Calculated properties

Q: What does r2SCAN meta-GGA give for Co3N (space group P6322) (+0.75% uniaxial strain along [0001])?
A: The volume is 9.5 Å^3/atom.

Task: estimate the MACE-MPA-0 (machine-learned potential) result for Mg3Zn2Se5 (space group R-3m).
Answer: volume 20.2 Å^3/atom

Q: What does DFT (PBEsol) give for KCaIrH$_{6}$ (space group No. 216)?
A: The volume is 11.6 Å^3/atom.

Q: What does HSE06 hybrid DFT give for BaSrPd$_{2}$Ge$_{6}$ (space group No. 38)?
A: The volume is 21.1 Å^3/atom.

Task: estimate the r2SCAN meta-GGA result for Al$_{7}$P$_{2}$As$_{3}$Sb$_{2}$ (space group No. 160) (-3% (10-10) biaxial strain).
Answer: volume 23.0 Å^3/atom

Task: estimate the HISS result for Zn3CdSn8 (space group Pm-3m).
Answer: volume 25.8 Å^3/atom

Task: estimate the r2SCAN meta-GGA result for ZnAs$_{2}$ (zinc diarsenide) (space group No. 164).
Answer: volume 18.9 Å^3/atom
In the lab, ZnAs2 (P21/c) shows a volume of 23.29 Å³/atom (diffraction).

Q: What does HSE06 hybrid DFT give for CuBiSe$_{2}$ (space group No. 160)?
A: The volume is 28.7 Å^3/atom.